AuInB2C2 (space group P-3m1, No. 164) by rVV10 -> volume 12.8 Å^3/atom
ordered Ga0.5Al0.5Bi (space group P3m1, No. 156), uniaxially strained by -2.4% along [0001], zero transverse strain by DFT-LDA (remark: doubtful: the k-mesh, or the interpolation on it, may be too coarse) -> density of states within about 0.2 eV of the Fermi energy 0.046 states/eV per atom
Mo2SSe3, sheet, +3.2% uniaxial strain along a shortest lattice vector by HSE06@PBE (remark: doubtful) -> CBM depth below vacuum 3.43 eV
caesium auride (CsAu) (space group Pm-3m, No. 221), ε_[111] = -1.5%, uniaxial by HSE -> computed lowest direct band-gap energy E_dir 1.207 eV
Ga2NP (space group P-6m2, No. 187) by PBE+D3(BJ) -> density 3.900 g/cm³, average nearest-neighbor distance ⟨d_NN⟩ 2.094 Å, unit cell dimension a 3.627 Å, unit-cell edge length c 6.892 Å, mean bond length between the Ga site and its 3 nearest neighbours 2.094 Å
Co2NiIn (space group I4/mmm) by rSCAN -> density of states within about 0.2 eV of the Fermi energy 0.774 states/eV per atom, Fermi-surface average of v_F 3.519 10⁵ m/s, DOS spin polarization near E_F -56.81 %, largest on-site spin moment 1.839 μB
AlAuAg (space group R3m, No. 160) by EAM (force field) (remark: doubtful: it relaxed to a cell whose proportions differ from the given one's by over 8%) -> isotropic shear modulus μ (Hill approximation) 27.76 GPa, VRH Young's modulus 77.20 GPa, elastic stiffness c11 174.0 GPa, elastic stiffness c12 110.2 GPa, elastic stiffness c13 82.55 GPa, elastic stiffness c33 162.2 GPa
NbTaSi2 (space group P4/mmm) by GGA-PBEsol -> density of states within about 0.2 eV of the Fermi energy 0.654 states/eV per atom, Fermi-surface average of v_F 5.557 10⁵ m/s
stannous sulfide (SnS) (space group Pnma, No. 62), (010) plane strained biaxially by -2.4% by SevenNet-0 (machine-learned potential) -> volume 24.9 Å^3/atom; vs lab value: unstrained SnS (Pnma): volume = 24.54 Å³/atom (diffraction)
VTaN2 (space group P-6m2, No. 187), (0001) plane strained biaxially by -1% by PET-OMAD-S (machine-learned potential) (remark: without LO-TO splitting) -> highest-frequency Γ mode without LO–TO splitting 643 cm^-1
CrZrHfN3 (space group Imm2, No. 44), under an applied pressure of 8 GPa by SevenNet-l3i5 (machine-learned potential) -> volume 10.7 Å^3/atom
CoSc6Te2 (space group P-62m, No. 189), ε_[0001] = -1.5%, uniaxial by PET-MAD-S 1.6 (machine-learned potential) -> volume 21.5 Å^3/atom
SbBN2 (space group P-6m2), on the lattice of AlBN2 by r2SCAN+rVV10 -> density of states within about 0.2 eV of the Fermi energy 0.221 states/eV per atom
ordered Ge0.5Sn0.5O2 (space group I4_1md, No. 109) by rigid-ion Morse (force field) -> volume 10.7 Å^3/atom
BiSbTe3, ultrathin sheet by RPBE -> min. optical phonon freq. at Γ (imag. as negative) 39.35 cm^-1
GaAl2InO6 (space group R3, No. 146) by DFT-LDA -> unit cell dimension a 4.981 Å, unit-cell edge length c 13.22 Å, density 5.864 g/cm³, average nearest-neighbor distance ⟨d_NN⟩ 1.896 Å
LaNiSi (space group I41md), -3% biaxial strain in the (001) plane by GGA-PBE -> computed band gap E_g 0.00 eV; vs lab value: unstrained LaNiSi (I41md): band gap = 0 eV (a metal, no gap)
LaAs (space group F-43m) by SevenNet-0 (machine-learned potential) -> volume 39.0 Å^3/atom; vs lab value: LaAs (Fm-3m): volume = 29.09 Å³/atom (diffraction)
In6P5As (space group C222, No. 21), -2.4% biaxial strain in (001), no Poisson relaxation by GGA-PBE -> computed lowest direct band-gap energy E_dir 0.486 eV
gamma-copper monobromide, (001) plane strained biaxially by +2% by GFN1-xTB (tight binding) -> elastic strain energy 2.104 meV/atom, mean in-plane stress (negative in compression) 0.683 GPa
BiMg2 (space group Fm-3m, No. 225) by MACE-MPA-0 (machine-learned potential) -> formation energy from the elements -0.05 eV per atom
lithium indium ditelluride (LiInTe2) (space group R3m, No. 160) by WC -> computed band gap E_g 0.00 eV; vs lab value: LiInTe2 (tetragonal, I-42d): band gap = 1.5 eV (direct)
Sn2Cu3Ag3 (space group Pmm2, No. 25), (100) plane strained biaxially by -1% by PET-MAD-S 1.6 (machine-learned potential) -> volume 16.4 Å^3/atom
ZnScInO4 (space group R3m, No. 160), ε_[1-100] = -3%, uniaxial by GGA-PBEsol -> unit cell dimension a 3.339 Å, unit-cell edge length c 26.56 Å, density 5.486 g/cm³, average nearest-neighbor distance ⟨d_NN⟩ 2.018 Å, shortest Zn–X distance (X in the first shell) 1.970 Å, maximum first-shell Zn–neighbour separation r_max 2.033 Å